[DFT-r2SCAN] AuHf23N12 (space group Pmm2): net moment = 0.0 μB/atom
[DFT-r2SCAN] Sc2NiSi (space group Amm2): surface energy of the lowest termination of the easiest face = 1.33 J/m²
[DFT-r2SCAN] Sr2MnSi2O7 (space group P-421m): shear modulus = 38 GPa, Young's modulus = 101 GPa
[DFT-r2SCAN] BaIr2B2 (space group I4/mmm) (remark: another defect is cheaper): energy of the cheapest swap of two unlike atoms = 4.10 eV
[DFT-r2SCAN] Zr7Ta8MoC16 (space group P-1): net moment = 0.0 μB/atom
[r2SCAN (on a learned potential's structures, which DFT didn't relax again where its forces were small, with any size correction from that potential's own relaxations)] LaTiSbO6 (space group P312) (remark: here with no correction for the supercell's size): migration barrier for interstitial Cu along the easiest path = 0.546 eV
[RPBE] Hf4CuSi4 (space group C2/m): adsorption energy of N by RPBE = -1.20 eV
[DFT-r2SCAN] Hf3N (space group R-3c), dilute Mg impurity: heat of solution of Mg = 1.44 eV, heat of solution of Mg at saturation = 1.44 eV, change of volume by one atom of Mg = -1.4 Å³
[DFT-r2SCAN] Ti5Cu3 (space group P4/mmm): bulk modulus = 134 GPa
[r2SCAN+U] LiTiVO4 (space group P4322): bulk modulus = 130 GPa
[DFT-HSE06] Zn2TaN3 (space group Pmc21): calculated band gap = 1.9 eV; vs experiment: Zn2TaN3 (alloy, P63mc): band gap 2.4 eV (film, UV-Vis absorption)
[DFT-r2SCAN] CuBS2 (space group I-42d): volume = 14 Å³/atom